Simulation summary

LDA predicts that ZrSi$_{4}$C$_{3}$Ge$_{2}$ (R3m) (pressure: 6 GPa) (remark: doubtful: the cells may differ in a second way, such as a distortion that only some of them made, so their differences needn't come from the stated change) has an atomic volume of 13.0 Å3/atom. rigid-ion Morse (force field) gives tetragonal ZrO$_{2}$ (under uniaxial strain of +0.75% in the [110] direction) (remark: doubtful) an atomic volume of 11.1 Å3/atom. As measured, unstrained ZrO2 (P42/nmc) has a volume of 11.13 Å³/atom (diffraction). LDA gives SnHfO$_{4}$ (P4/mmm) an atomic volume of 10.6 Å3/atom. MACE-MPA-0 (machine-learned potential) predicts that WTaC$_{2}$ (C2/m) (biaxially strained by -1.5% in the (001) plane) has an atomic volume of 10.7 Å3/atom. PBE predicts that cubic Ag$_{2}$O (Pn$\bar{3}$m) has an atomic volume of 18.5 Å3/atom. Experimentally, Ag2O (Pn-3m) has a volume of 17.98 Å³/atom (diffraction). PBEsol+D3 gives ordered Si$_{1.5}$Ge$_{0.5}$C (I$\bar{4}$m2) an atomic volume of 13.1 Å3/atom. rSCAN gives W$_{3}$Cr$_{2}$N$_{5}$ (P$\bar{6}$m2) (remark: doubtful) an atomic volume of 9.6 Å3/atom. PBEsol predicts that Ni$_{2}$RuFe$_{2}$ (R$\bar{3}$m) has an atomic volume of 11.4 Å3/atom. PBEsol gives RbNiF3 (Pm-3m) an atomic volume of 13.1 Å3/atom. Experimentally, RbNiF3 (P63/mmc) has a volume of 14.10 Å³/atom (diffraction). PBE gives Sn$_{2}$Pb$_{2}$Se$_{3}$S (I4/mmm) (pressure: 1 GPa) an atomic volume of 28.1 Å3/atom. MACE-MPA-0 (machine-learned potential) predicts that TaHfWC3 (Imm2) has an atomic volume of 11.3 Å3/atom. GFN1-xTB (tight binding) gives InGa2As2P (P3m1) an atomic volume of 24.1 Å3/atom. PBEsol gives Al$_{2}$ScBiO$_{6}$ (I$\bar{4}$2m) (pressure: 4 GPa) an atomic volume of 9.8 Å3/atom. MS2 predicts that TiVC$_{2}$ (P$\bar{6}$m2) has an atomic volume of 9.5 Å3/atom. PBEsol predicts that CuY$_{2}$KS$_{4}$ (Cmcm) (biaxially strained by +0.5% in the (001) plane) has an atomic volume of 22.1 Å3/atom. Experiment gives unstrained CuY2KS4 (Cmcm) a volume of 22.50 Å³/atom (diffraction). rigid-ion Morse (force field) predicts that MgZn2O3 (P3m1) (-0.75% biaxial strain in the (0001) plane) has an atomic volume of 11.7 Å3/atom.